DFT results

HSE06@PBE gives rocksalt CaO (Fm3̄m) (under 8 GPa pressure) a theoretical energy band gap of 5.61 eV. As measured, CaO (Fm-3m) at ambient pressure has a band gap of 6.9 eV (direct, from optical data).

CHGNet 0.3.0 (machine-learned potential) gives MgCdCo₄O₈ (magnesium cadmium cobalt oxide) (F4̄3m) (biaxial ε_∥ = -0.75%, (110) plane) an energy relative to the unstrained structure of 0.445 meV per atom and a mean in-plane stress (negative in compression) of -0.972 GPa.

DFT-PBEsol predicts that a sheet of Ti2S2SeTe (on the lattice of Zr2S2SeTe) has an electron affinity (EA) of 5.16 eV.

TPSS predicts that Hf₂Ti₂VN₅ (hafnium titanium vanadium nitride) (R3m) has a density of states N(E) averaged over approximately E_F ± 0.2 eV of 0.459 states/eV per atom.

PET-OMat-S (machine-learned potential) gives intermetallic PtNiCu₂ (C2/m) a bulk modulus K of 183 GPa.

DFT-PBE predicts that CrB-type CaSi (Cmcm) (under 4 GPa pressure) has a density of states N(E) averaged over approximately E_F ± 0.2 eV of 0.445 states/eV per atom.

DFT-PBEsol predicts that marcasite-type RuAs2 (Pnnm) (+0.75% uniaxial strain along [010]) has an orientationally averaged effective hole mass (harmonic average) of 0.282 mₑ, an energy relative to the unstrained structure of 0.998 meV per atom and an applied uniaxial stress (σ > 0 for tension) of 2.667 GPa.

LAK predicts that intermetallic TaAg (P4/nmm) has a cell volume per atom of 18.9 Å^3/atom.

DFT (LDA) gives Ru2PtNi (P3m1) a theoretical energy band gap of 0.00 eV.

DFT-PBEsol gives Mg₃Zn₃S₅Se (P3m1) a cell volume per atom of 17.0 Å^3/atom.

DFT (LDA) gives Ni₁₀Zn₃Si₃ (nickel zinc silicide) (Amm2) (remark: doubtful: it includes the strain energy of another functional's geometry) a formation energy from the elements of -0.42 eV/atom.

PET-OMAD-S+D3(BJ) (machine-learned potential) gives ordered GaTe₀.₅Se₀.₅ (P6₃mc) a wavenumber of the lowest-lying optical phonon at the Brillouin zone centre (negative if imaginary) of 22.89 cm-1.

DFT-PBE predicts that HfSnSe₄ (hafnium tin selenide) (I4̄) has a cell volume per atom of 34.6 Å^3/atom.

PET-MAD-S 1.6 (machine-learned potential) gives TiZr₂N₃ (titanium zirconium nitride) (P3̄m1) a formation energy from the elements of -1.94 eV/atom.

PET-OMat-S (machine-learned potential) predicts that Al₂B₃Sb₅ (R3m) has a formation energy from the elements of 0.34 eV/atom.

DFT-PBEsol predicts that Ti₃Co₃Ge₂Si (P6̄) has an a of 6.032 Å, a lattice parameter c of 3.726 Å, a ρ_calc of 6.985 g/cc and an average nearest-neighbor distance ⟨d_NN⟩ of 2.396 Å.

DFT-PBEsol predicts that α-Ga2O3 (R-3c) (+0.8% biaxial strain in the (0001) plane) has an orientationally averaged effective hole mass (harmonic average) of 1.436 mₑ, an energy relative to the unstrained structure of 1.656 meV per atom and a mean in-plane stress (negative in compression) of 3.638 GPa.

PET-OMat-S (machine-learned potential) predicts that Hg2STe (R-3m) has a cell volume per atom of 25.4 Å^3/atom.

DFT (r2SCAN) predicts that ordered Sc₀.₇₅In₀.₂₅N (Pm3̄m) (at the lattice parameters of Sc₃TiN₄) has a wavenumber of the lowest-lying optical phonon at the Brillouin zone centre (negative if imaginary) of 174.5 cm-1.

PET-OMat-S (machine-learned potential) gives LaSbFe₂O₆ (R3) (remark: without LO-TO splitting) a highest-frequency Γ mode without LO–TO splitting of 642 cm-1.

RPBE predicts that Al₅InSb₆ (aluminum indium antimonide) (P31m) has an orientationally averaged effective hole mass (harmonic average) of 0.151 mₑ.

DFT-PBEsol gives MgCu2SiTe4 (I-4) a cell volume per atom of 27.3 Å^3/atom.

r2SCAN+rVV10 predicts that In₂S₃ (indium sulfide) (R3̄m) has a cell volume per atom of 22.4 Å^3/atom. Experimentally, In2S3 (R-3c) has a volume of 21.83 Å³/atom (diffraction).

DFT-PBEsol gives a nanosheet of SnS₂ (tin sulfide) (isotropic in-plane strain of +1.5%) an average nearest-neighbor distance ⟨d_NN⟩ of 2.584 Å, a z_max − z_min of the atomic positions of 2.910 Å, a minimum distance from Sn to its nearest neighbors of 2.584 Å and a maximum first-shell Sn–neighbour separation r_max of 2.584 Å.